Cd3Hg2S3Se2 (space group R3m, No. 160) / Stillinger-Weber (force field) / volume: 26.1 Å³/atom
RbK5P2 (space group P3m1, No. 156), +1.5% biaxial strain in the (0001) plane, other dimensions held / Hartree-Fock / lowest optical phonon at the zone centre (negative if imaginary): 46.90 cm⁻¹
Ba2AuAs (space group Fm-3m, No. 225), on the lattice of Ba2AuSb / DFT-PBEsol / calculated band gap: 0.49 eV
Ni2MgSb (space group Fm-3m) / BEEF-vdW / formation energy: -0.25 eV/atom
Ca4MgTe5 (space group Immm, No. 71), +1% biaxial strain in the (001) plane / PET-OMat-S (machine-learned potential) / volume: 32.0 Å³/atom
RbNaTeBr4Cl2 (space group C2, No. 5) / AM05 / calculated band gap: 2.81 eV
tetragonal zircon BiVO4 (space group I41/amd, No. 141) / DFT-PBEsol / volume: 14.3 Å³/atom [lab value: volume 14.63 Å³/atom (diffraction)]
GeS2 (space group Fdd2), -1.6% uniaxial strain along [010] / DFT-PBEsol / calculated smallest direct gap: 2.390 eV
AgTaO3 (space group R-3c, No. 167) / DFT-HSE06 (remark: without LO-TO splitting) / highest zone-center phonon: 944 cm-1
Cu5Ag (space group P-6m2, No. 187) / r2SCAN+rVV10 / formation energy: 0.10 eV/atom
NbIn2 (space group P4/mmm, No. 123) / PET-MAD-S 1.6 (machine-learned potential) / volume: 21.8 Å³/atom
IrCu8 (space group I4/mmm, No. 139) / DFT-HSE06 / lowest optical phonon at the zone centre (negative if imaginary): 119.4 cm⁻¹
TaCo2Al (space group Fm-3m, No. 225), -0.75% uniaxial strain along [110] / DFT-r2SCAN / density of states within about 0.2 eV of the Fermi level: 0.206 states/eV per atom / mean Fermi velocity: 4.945 10⁵ m/s / spin polarisation near the Fermi level: 100 % / largest spin moment on one atom: 1.165 μB / energy relative to the unstrained cell: 0.716 meV/atom / uniaxial stress, positive in tension: -2.377 GPa [lab value: unstrained TaCo2Al (Fm-3m): ordered moment 0.75 μB (for Co)]
Ca2RhPdGa (space group Imm2, No. 44) / HISS (remark: without LO-TO splitting) / highest zone-center phonon: 247 cm-1
SrZnO2 (space group Cmcm) / DFT-r2SCAN / formation energy: -2.32 eV/atom
CsRbPtH2 (space group R3m, No. 160) / DFT-PBEsol / elastic constant C33: 22.93 GPa / elastic constant C44: 4.29 GPa / Poisson's ratio (Hill average): 0.343 / longitudinal speed of sound in a polycrystal: 2.078 km/s / transverse speed of sound in a polycrystal: 1.015 km/s / elastic Debye temperature: 110.4 K
ScNbW4 (space group F-43m, No. 216) / PET-OMAD-S (machine-learned potential) / longitudinal speed of sound in a polycrystal: 4.922 km/s / transverse speed of sound in a polycrystal: 2.530 km/s / elastic Debye temperature: 324.9 K
In2GaAsBi2 (space group I-4m2, No. 119), on the lattice of In2GaAsSb2 / r2SCAN-L / density of states within about 0.2 eV of the Fermi level: 0.035 states/eV per atom
MgHf2C (space group R3m, No. 160) / MACE-MPA-0 (machine-learned potential) / bulk modulus: 82 GPa
Hf2Ta3Pt (space group R-3m) / HSEsol / calculated band gap: 0.00 eV
BaSiF6 (space group R-3, No. 148) / WC / calculated band gap: 7.61 eV
Ga4P2AsSb (space group P-42m) / DFT-PBEsol (remark: without LO-TO splitting) / highest zone-center phonon: 331 cm-1
Zr4ZnGa (space group I422, No. 97) / OFR2 / density of states within about 0.4 eV of the Fermi level: 0.962 states/eV per atom
infinite-layer SrCuO2 (space group P4/mmm, No. 123), +2.25% uniaxial strain along [100], other dimensions held / HSEsol / lowest optical phonon at the zone centre (negative if imaginary): 151.3 cm⁻¹